First-principles data

| crystal | space group | system | theory | remark | highest-frequency Γ mode without LO–TO splitting [1/cm] | experimental value |
|---|---|---|---|---|---|---|
| Cd3BaO4 | Cmmm | - | MACE-MPA-0 (machine-learned potential) | without LO-TO splitting | 436 | - |
| Mg2CdZnO4 | Pm, monoclinic | - | PBEsol | without LO-TO splitting | 588 | - |
| C10H10Au2Cl2N2S2 | P-1, triclinic | - | rVV10 | without LO-TO splitting | 3385 | - |
| In2GaP2As | Immm, orthorhombic | - | PET-OMat-S (machine-learned potential) | without LO-TO splitting | 227 | - |
| CaRhO6Br | P312, trigonal | - | PBEsol | without LO-TO splitting | 683 | - |
| CdIn4Sb4Se | R3m, rhombohedral | - | PET-MAD-S 1.6 (machine-learned potential) | without LO-TO splitting | 196 | - |
| CdGa4Sb4Se | Cm | - | SevenNet-0 (machine-learned potential) | without LO-TO splitting | 191 | - |
| In3GaAl2Sb5P | Cm | - | PET-MAD-S 1.6 (machine-learned potential) | without LO-TO splitting | 391 | - |
| CO2 | Pbcn, orthorhombic | at 3 GPa | HSE06+D3 | without LO-TO splitting | 2477 | CO2 (alpha-CO2 (cubic), Pa-3): highest zone-centre phonon = 2344 cm⁻¹ (film, 65 K, infrared transmission spectroscopy) |
| Fe3PtPd2Ni2 | Amm2, orthorhombic | - | PET-OMat-S (machine-learned potential) | without LO-TO splitting | 263 | - |
| PbZnSe2 | I-42d | - | PET-OMAD-S (machine-learned potential) | without LO-TO splitting | 223 | - |
| MgLi4P2 | P42/mnm, tetragonal | - | MACE-MPA-0 (machine-learned potential) | without LO-TO splitting | 484 | - |